Calculations on rhombohedral Sc₃Hf₂N₄ (space group R3̄m, rhombohedral) with PET-OMAD-S (machine-learned potential) (remark: without LO-TO splitting) yield a highest phonon wavenumber at q = 0 (without LO–TO splitting) of 579 cm⁻¹.
Calculations on cubic Cs₃LuF₆ (space group Fm3̄m, cubic) (on the lattice of Cs3ScF6) with r2SCAN yield a theoretical band-gap energy of 5.73 eV.
With PBEsol+SOC, we obtain for hexagonal NaSnBi (space group P6₃mc, hexagonal) (remark: doubtful: it includes the strain energy of another functional's geometry) an E_form of -0.15 eV per atom.
With r2SCAN+D3(BJ), we obtain for orthorhombic distrontium copper trioxide (space group Immm, orthorhombic) a density of states within about 0.2 eV of the Fermi energy of 0.116 states/eV per atom.
Calculations on hexagonal Li₃PdGa₂Al₃ (space group P6̄2m, hexagonal) with r2SCAN yield an elastic stiffness constant C44 of 25.12 GPa, a ν_VRH of 0.272, a v_L (polycrystal) of 5.409 km s⁻¹, a v_t (polycrystal) of 3.029 km s⁻¹ and a θ_D from elastic constants of 404.2 K.
With HSE06+D3, we obtain for triclinic C₁₈H₂₄N₂O₄ (space group P1̄, triclinic) (at 1 GPa) an a-axis length of 4.871 angstrom, a lattice parameter b of 6.779 angstrom, a c-axis length of 11.90 angstrom, a theoretical density of 1.425 g/cm³, an average nearest-neighbor distance of 1.126 angstrom and a smallest first-neighbour distance of oxygen of 1.015 angstrom. Experimentally, C18H24N2O4 (P-1) has a = 5.226, b = 6.893, c = 12.162 Å (single crystal, 93 K, single-crystal X-ray diffraction, on the paper's own axes).
With r2SCAN, we obtain for cubic Y₃SiN (space group Pm3̄m, cubic) a density of states within about 0.2 eV of the Fermi energy of 0.531 states/eV per atom, an isotropic shear modulus μ (Hill approximation) of 68.32 GPa, an aggregate Young's modulus Y (VRH) of 167.2 GPa, an elastic stiffness constant C11 of 213.1 GPa, an elastic stiffness constant C12 of 44.92 GPa and an elastic stiffness constant C44 of 59.44 GPa.
Calculations on orthorhombic TaMnNi₅Rh (space group Pmmm, orthorhombic) (+0.8% uniaxial strain along [010]) with PBEsol yield a net magnetization of 0.51 μB per atom.